Simulation summary

[HSE06@PBE] epsilon-InSe in P-6m2, sheet, 3 layers: calculated smallest direct gap = 1.472 eV; vs observed: InSe (P-6m2): optical gap 2.84 eV (film, 1 layer, 300 K, photoluminescence)
[HISS+SOC] TaNi4Al5 in P4/mmm, No. 123: DOS within ~0.2 eV of E_F = 0.254 states/eV per atom